formula & symmetry & system & method & remark & result & measured \\
\hline
tetragonal potassium tetrafluorogallate (KGaF₄) & I4/mcm & lattice fixed to that of KAuF₄ & PBEsol+D3(BJ) & - & calculated band gap 4.43 eV & - \\
rhombohedral Bi₂Sb₂Se₃Te₃ & R3m & ε_[112̄0] = +1%, uniaxial & PET-OMAD-S+D3(BJ) (machine-learned potential) & - & energy relative to the unstrained cell 0.309 meV/atom; uniaxial stress, positive in tension 0.361 GPa & - \\
ZrNiGe2Si2 & F222 & - & GGA-PBE & - & volume 15.9 Å³/atom & - \\
monoclinic Cu₃PS₂Se₂ & C2 & - & PET-OMat-S (machine-learned potential) & - & lowest optical phonon at the zone centre (negative if imaginary) 64.06 cm⁻¹ & - \\
cubic silver oxide & Pn3̄m & - & r²SCAN & without LO-TO splitting & top optical phonon 549 cm-1 & highest zone-centre phonon = 540 cm⁻¹ (powder, 300 K, far-infrared absorption) \\
SSeTi & - & nanosheet & GFN1-xTB (tight binding) & without LO-TO splitting & top optical phonon 310 cm-1 & - \\
hexagonal Be₃CoCsF₉ & P6̄c2 & - & PBE+U & - & net moment 0.21 μB/atom & - \\
tetragonal CdMgO₄Pb₂ & I4mm & - & r2SCAN+rVV10 & - & hole mass (harmonic mean over directions) 1.103 m_e & - \\
monoclinic Ba₂LaNbS₆ & C2/m & (001)-plane biaxial strain: +0.8% & WC & - & mean electron mass 0.44 m_e & - \\
rhombohedral N₅Ti₄Zr & R3̄m & - & GGA-PBEsol & - & density of states within about 0.2 eV of the Fermi level 0.401 states/eV per atom & - \\
hexagonal AlB₅N₆ & P6̄2m & - & HSE03 & - & calculated smallest direct gap 4.857 eV & - \\
trigonal S₃SeSn₂ & P3m1 & (0001)-plane biaxial strain: +2% & PBEsol+D3(BJ) & - & calculated band gap 0.67 eV & - \\
trigonal Co₆Ge₂HfNbTa₂ & P3m1 & - & GGA-PBE & - & density of states within about 0.4 eV of the Fermi level 1.112 states/eV per atom & - \\
Ga2B3P5 & Imm2 & +2.4% uniaxial strain along [001], other dimensions held & PET-OMAD-S+D3(BJ) (machine-learned potential) & - & energy relative to the unstrained cell 5.963 meV/atom; uniaxial stress, positive in tension 5.601 GPa & - \\
B1 indium nitride & - & - & revTPSS & - & density of states within about 0.2 eV of the Fermi level 0.050 states/eV per atom & - \\
hexagonal B₂C₂MnRu₃ & P6̄m2 & - & GGA-PBE & doubtful: it includes the strain energy of another functional's geometry & energy of formation 0.23 eV/atom & - \\
NbRu2IrO8 & Imm2 & at 10 GPa & r²SCAN & - & lattice constant a 6.369 Å; lattice constant b 6.484 Å; lattice constant c 6.108 Å; density 8.101 g/cm³; mean distance to the nearest neighbour 1.944 Å; longest distance from Ir to its first shell of neighbours 1.977 Å & - \\
orthorhombic Mo₃S₈W & Pmm2 & (010)-plane biaxial strain: +1.6% & GGA-PBE & doubtful & mean electron mass 0.65 m_e & - \\
orthorhombic GePdPtSi & Pmc2₁ & - & PET-OMat-S (machine-learned potential) & - & energy of formation -0.52 eV/atom & - \\
orthorhombic Ag₅AuSn₂ & Pmm2 & - & rSCAN & doubtful: it includes the strain energy of another functional's geometry & energy of formation 0.00 eV/atom & - \\
orthorhombic MoS₄Ti & Cmmm & - & SCAN & - & density of states within about 0.2 eV of the Fermi level 0.707 states/eV per atom & - \\
tetragonal PbSSnTe & P4/mmm & - & optB88-vdW & - & bulk modulus 43 GPa & - \\
L12 Pt3Sn & Pm-3m & at 5 GPa & GGA-PBE & - & lowest optical phonon at the zone centre (negative if imaginary) 91.02 cm⁻¹ & - \\
CaCu5-type lanthanum pentanickel & - & - & SevenNet-0 (machine-learned potential) & - & volume 14.2 Å³/atom & volume = 14.42 Å³/atom (diffraction) \\
Ba2ZrSnO6 & P4/mmm & +1% uniaxial strain along [110] & GGA-PBEsol & - & energy relative to the unstrained cell 1.056 meV/atom; uniaxial stress, positive in tension 2.494 GPa & - \\
monoclinic GeIrNi₃Si₃ & Pm & - & optB86b-vdW & - & density of states within about 0.2 eV of the Fermi level 0.276 states/eV per atom & - \\
Br₆CrFe & - & nanosheet & HSE & not the ground state; doubtful & calculated band gap 2.31 eV & - \\
spinel CdGa2O4 & Fd-3m & - & r²SCAN & - & hole mass (harmonic mean over directions) 1.487 m_e & - \\
cubic CrIn₂O₄ & Fd3̄m & - & GGA-PBEsol & not the ground state & volume 13.0 Å³/atom & - \\
orthorhombic Ba₃HfO₉Ti₂ & Pmm2 & (100)-plane biaxial strain: -1.2% & GGA-PBE & - & lattice constant a 4.116 Å; lattice constant b 11.98 Å; lattice constant c 4.133 Å; density 6.762 g/cm³; mean distance to the nearest neighbour 2.125 Å; shortest distance from Ba to its first shell of neighbours 2.788 Å & - \\
monoclinic Pt₆Si₅ & P2₁/m & - & r²SCAN & - & volume 15.3 Å³/atom & - \\
HfSi5N8 & R-3m & - & GGA-PBE & - & volume 9.3 Å³/atom & - \\